Computed values

Compound	Space group	Case	Functional	Result	experimental value
TaBS	R3m	-	r2SCAN+D4	energy of formation -0.17 eV per atom	-
Na2CuAs	Cmcm	-	DFT (r2SCAN)	bulk modulus 34 GPa	-
BiSbAs2	P3m1	-	r2SCAN+rVV10	volume 29.0 Å³ per atom	-
Ag2SiO3	Cmc21	-	DFT (r2SCAN)	net moment 0.00 μB per atom	-
Ca2ZnC6	P-3m1	spin-orbit: if heavy	anisotropic Eliashberg theory in r2SCAN	superconducting temperature by anisotropic Eliashberg theory in r2SCAN, with any correction for spin-orbit coupling 0.2 K	-
Li3Mg3Pd3Si2P	Imm2	-	DFT (r2SCAN)	bulk modulus 92 GPa	-
cubic perovskite PbMoO3	Pm-3m	compare: mixture	DFT-PBEsol	volume in PBEsol 12.55 Å³ per atom; formation energy in PBEsol -1.607 eV per atom; largest moment on an atom in PBEsol 0.00 μB	-
layered perovskite distrontium iridium tetroxide	-	-	DFT (r2SCAN)	volume 13.9 Å³ per atom	volume = 13.89 Å³/atom (diffraction)
Pb7Bi4Te11Se2	P-1	temperature: 600, bands: hse06, doping: 19	Boltzmann transport with scattering in proportion to the density of states (r2SCAN's bands fitted to HSE06's, with spin-orbit coupling)	Seebeck coefficient with 10¹⁹ electrons per cm³ at 600 K, with scattering in proportion to the density of states -232 μV/K; Seebeck coefficient with 10¹⁹ holes per cm³ at 600 K, with scattering in proportion to the density of states 290 μV/K	-
Cs4Pd	Im-3m	-	r2SCAN+rVV10, from the Fermi surface	mean plasma frequency 1.17 eV	-
Be3Sn2P4Se	P222	-	DD-r2SCANH with spin-orbit coupling	excess of the least direct gap over the band gap by DD-r2SCANH 0.00 eV	-
InTaOF4	P4/mmm	-	hybrid DFT (HSE06)	energy of formation -2.89 eV per atom	-